Within r2SCAN meta-GGA, AgAl in R-3m (started as R-3m) is found to have a crystal density of 6.782 g cm⁻³, an average distance from each atom to its closest neighbor of 2.743 Å, a unit cell dimension a of 2.920 Å, a unit-cell parameter c of 26.83 Å and a shortest interatomic distance involving Ag of 2.743 Å. In experiments on it, a = 2.975, c = 26.884 Å (diffraction).
tetragonal Mn3PtAs in P-4m2 was studied in r2SCAN meta-GGA, where its crystal density equals 7.333 g cm⁻³, its average distance from each atom to its closest neighbor equals 2.504 Å, its unit cell dimension a equals 4.032 Å, its unit-cell parameter c equals 6.055 Å and its average As-site bond length (6 nearest neighbors) equals 2.623 Å.
Sn4STe7 in P3m1 was studied in rev-vdW-DF2, where its crystal density equals 6.300 g cm⁻³, its average distance from each atom to its closest neighbor equals 3.011 Å, its unit cell dimension a equals 4.103 Å, its unit-cell parameter c equals 25.31 Å and its average Sn-site bond length (6 nearest neighbors) equals 3.073 Å.
Within rev-vdW-DF2, trigonal NbTaSeTe3 in P3m1 is found to have a crystal density of 7.912 g cm⁻³, an average distance from each atom to its closest neighbor of 2.739 Å, a unit cell dimension a of 3.614 Å, a unit-cell parameter c of 13.65 Å and an average Nb-site bond length (6 nearest neighbors) of 2.717 Å.
Mg3CdO4 in C2/m was studied in GGA-PBE, where its crystal density equals 4.846 g cm⁻³, its average distance from each atom to its closest neighbor equals 2.133 Å, its unit cell dimension a equals 10.34 Å, its cell length b equals 3.097 Å, its unit-cell parameter c equals 5.420 Å and its interaxial angle β in the conventional cell equals 100.1 deg.
tetragonal SrMgO2 in P4/mmm was studied in r2SCAN meta-GGA, where its crystal density equals 4.265 g cm⁻³, its average distance from each atom to its closest neighbor equals 2.402 Å, its unit cell dimension a equals 3.415 Å, its unit-cell parameter c equals 4.804 Å and its average O-site bond length (6 nearest neighbors) equals 2.411 Å.
Within GGA-PBEsol, trigonal Cu2ZrN2 in P-3m1 is found to have a crystal density of 7.600 g cm⁻³, an average distance from each atom to its closest neighbor of 2.115 Å, a unit cell dimension a of 3.292 Å, a unit-cell parameter c of 5.735 Å and an average N-site bond length (7 nearest neighbors) of 2.210 Å.
tetragonal KGaCuAs2 in P-4m2 was studied in DFT-LDA, where its crystal density equals 4.479 g cm⁻³, its average distance from each atom to its closest neighbor equals 2.603 Å, its unit cell dimension a equals 3.843 Å, its unit-cell parameter c equals 8.088 Å and its average K-site bond length (4 nearest neighbors) equals 3.151 Å.
rhombohedral MgCd2Zn2Te5 in R3m was studied in GGA-PBE, where its crystal density equals 5.099 g cm⁻³, its average distance from each atom to its closest neighbor equals 2.752 Å, its unit cell dimension a equals 4.536 Å, its unit-cell parameter c equals 55.81 Å and its average Te-site bond length (4 nearest neighbors) equals 2.784 Å.
rhombohedral Al3CoN in R3m was studied in GGA-PBE, where its crystal density equals 3.913 g cm⁻³, its average distance from each atom to its closest neighbor equals 1.901 Å, its unit cell dimension a equals 5.634 Å, its unit-cell parameter c equals 7.126 Å and its mean distance between the Al site and its first-shell neighbors equals 1.891 Å.
orthorhombic CrAlF5 in Immm was studied in GGA-PBEsol, where its crystal density equals 3.436 g cm⁻³, its average distance from each atom to its closest neighbor equals 1.831 Å, its unit cell dimension a equals 3.628 Å, its cell length b equals 6.199 Å, its unit-cell parameter c equals 7.476 Å and its average Al-site bond length (6 nearest neighbors) equals 1.815 Å.
orthorhombic ScBN2 in Pmmn was studied in rev-vdW-DF2, where its crystal density equals 3.627 g cm⁻³, its average distance from each atom to its closest neighbor equals 1.661 Å, its unit cell dimension a equals 2.833 Å, its cell length b equals 4.713 Å, its unit-cell parameter c equals 5.745 Å and its mean distance between the Sc site and its first-shell neighbors equals 2.056 Å.
PbMgSSe in P3m1 was studied in GGA-PBEsol, where its crystal density equals 4.735 g cm⁻³, its average distance from each atom to its closest neighbor equals 2.574 Å, its unit cell dimension a equals 4.271 Å, its unit-cell parameter c equals 7.604 Å and its average Mg-site bond length (4 nearest neighbors) equals 2.557 Å.
Within GGA-PBE, trigonal Ga2AlP2As in P3m1 is found to have a crystal density of 3.857 g cm⁻³, an average distance from each atom to its closest neighbor of 2.401 Å, a unit cell dimension a of 3.949 Å, a unit-cell parameter c of 9.669 Å and an average Ga-site bond length (4 nearest neighbors) of 2.428 Å.
Within GGA-PBEsol, Zn2NCl in P-4m2 is found to have a crystal density of 4.408 g cm⁻³, an average distance from each atom to its closest neighbor of 2.117 Å, a unit cell dimension a of 3.329 Å, a unit-cell parameter c of 6.126 Å and an average Zn-site bond length (2 nearest neighbors) of 1.936 Å.
orthorhombic CuCo2Ni in Pmm2 was studied in GGA-PBE, where its crystal density equals 8.892 g cm⁻³, its average distance from each atom to its closest neighbor equals 2.489 Å, its unit cell dimension a equals 2.497 Å, its cell length b equals 4.142 Å, its unit-cell parameter c equals 4.336 Å and its average Cu-site bond length (12 nearest neighbors) equals 2.514 Å.
trigonal NbW in P3m1 was studied in r2SCAN meta-GGA, where its crystal density equals 13.20 g cm⁻³, its average distance from each atom to its closest neighbor equals 2.731 Å, its unit cell dimension a equals 3.057 Å, its unit-cell parameter c equals 12.90 Å and its average Nb-site bond length (12 nearest neighbors) equals 2.938 Å.
orthorhombic NbMoCN in Pmm2 was studied in GGA-PBE, where its crystal density equals 8.479 g cm⁻³ and its average distance from each atom to its closest neighbor equals 2.177 Å.
Within r2SCAN meta-GGA, orthorhombic tungsten diphosphide is found to have a crystal density of 9.200 g cm⁻³, an average distance from each atom to its closest neighbor of 2.267 Å, a unit cell dimension a of 3.184 Å, a cell length b of 11.17 Å, a unit-cell parameter c of 4.990 Å and a shortest interatomic distance involving W of 2.485 Å. Measurements on WP2 (Cmc21) find a density of 9.17 g/cm³ (MoP2 type) and a = 3.168, b = 11.165, c = 4.975 Å (295 K, X-ray diffraction, on the paper's own axes).
orthorhombic MgSnSe2 in Pmn2_1 was studied in GGA-PBEsol (remark: doubtful: the cell's symmetry or starting geometry may have kept it from a lower structure), where its crystal density equals 4.374 g cm⁻³, its average distance from each atom to its closest neighbor equals 2.681 Å, its unit cell dimension a equals 4.507 Å, its cell length b equals 8.655 Å, its unit-cell parameter c equals 5.858 Å and its average Sn-site bond length (4 nearest neighbors) equals 2.909 Å.
Within GGA-PBEsol, rhombohedral RbYS2 in R-3m is found to have a crystal density of 3.745 g cm⁻³, an average distance from each atom to its closest neighbor of 2.877 Å, a unit cell dimension a of 4.019 Å, a unit-cell parameter c of 22.68 Å and an average Rb-site bond length (6 nearest neighbors) of 3.278 Å. Measurements on it find a = 4.044, c = 22.827 Å (302 K, diffraction).
cubic indium(II) telluride in Fm-3m was studied in GGA-PBE, where its crystal density equals 6.480 g cm⁻³, its average distance from each atom to its closest neighbor equals 3.143 Å, its unit cell dimension a equals 6.287 Å and its average In-site bond length (6 nearest neighbors) equals 3.143 Å. In experiments on it, a = 6.154 Å. In experiments on InTe (tetragonal, I4/mcm), the density is 6.29 g/cm³.
rhombohedral Be3HgS2Te2 in R3m was studied in GGA-PBE, where its crystal density equals 5.272 g cm⁻³, its average distance from each atom to its closest neighbor equals 2.326 Å, its unit cell dimension a equals 3.924 Å, its unit-cell parameter c equals 38.76 Å and its average Hg-site bond length (4 nearest neighbors) equals 2.543 Å.
tetragonal BaPbZr2O6 in P4/mmm was studied in GGA-PBEsol, where its crystal density equals 7.148 g cm⁻³, its average distance from each atom to its closest neighbor equals 2.251 Å, its unit cell dimension a equals 4.168 Å, its unit-cell parameter c equals 8.330 Å and its average Pb-site bond length (12 nearest neighbors) equals 2.941 Å.